First-principles data

We ran r²SCAN on the (11-2) surface of Sc2HfO5 (C2/c) and found that its surface energy is 1.32 J/m2.
We ran HSE on Ag2 Ba1 Ge1 S4 (I-42m, no. 121) and found that its calculated band gap is 1.67 eV. In experiments on it, the band gap is 2.02 eV (powder, UV-Vis-NIR diffuse reflectance).
When Ge1 Hg10 S8 Se4 Tc1 (P1, no. 1) is calculated with HSE, the calculated band gap is 0.94 eV.
When Ge1 Li1 O5 Ta1 (P21/c, no. 14) is calculated with r²SCAN, the shear modulus is 58 GPa and the Young's modulus is 148 GPa.
When Al1 K1 La4 O20 Ta4 Ti1 (P-1, no. 2) is calculated with r²SCAN, the bulk modulus is 43 GPa.
When As3 Bi4 Se1 (100) (Pm, no. 6) is calculated with RPBE, the surface energy is 0.07 J/m2.
When Cu3 S3 Y1 (R-3, no. 148) is calculated with HSE, the calculated least direct gap is 2.52 eV. Measurements on Cu3 S3 Y1 (trigonal, P-3) find a band gap of 1.78 eV (conductivity).
When Be4 O7 Zn3 (P21, no. 4) is calculated with an optimally tuned hybrid with spin-orbit coupling, the calculated band gap is 6.55 eV.
When lithium orthovanadate (I-42m, no. 121) is calculated with r²SCAN, the electronic permittivity by r2SCAN is 3.08.
We ran GGA-PBEsol on B1 C1 Y1 (Cmcm, no. 63) and found that its shear modulus is 99 GPa and its Young's modulus is 241 GPa.
We ran r²SCAN+rVV10 on the (001) surface of CsCa2Cl5 (P-1) and found that its surface energy is 0.16 J/m2.
When Cs2 Ge5 La4 Se7 Y2 (P1, no. 1) is calculated with GGA-PBEsol, the volume is 30.5 Å³/atom.
We ran a learned potential, on a structure that the potential relaxed and DFT didn't on sodium tetrafluorobromate (I-4, no. 82) and found that its volume by a learned potential, on a structure that it relaxed and DFT didn't is 17.16 Å³ per atom, its formation energy by a learned potential, on a structure that it relaxed and DFT didn't is -1.523 eV per atom and its energy above rivals by a learned potential, on a structure that it relaxed and DFT didn't is 65 meV per atom.
When Th7Mo2O16 (I4/mmm) is calculated with r²SCAN, the energy of formation is -3.68 eV/atom.
When TiNi14Al (P4/mmm) is calculated with r²SCAN, the energy of formation is -0.18 eV/atom.
We ran r²SCAN+U on Cu2 Fe2 Mo3 O12 (Pbcn, no. 60) and found that its shear modulus is 22 GPa and its Young's modulus is 59 GPa.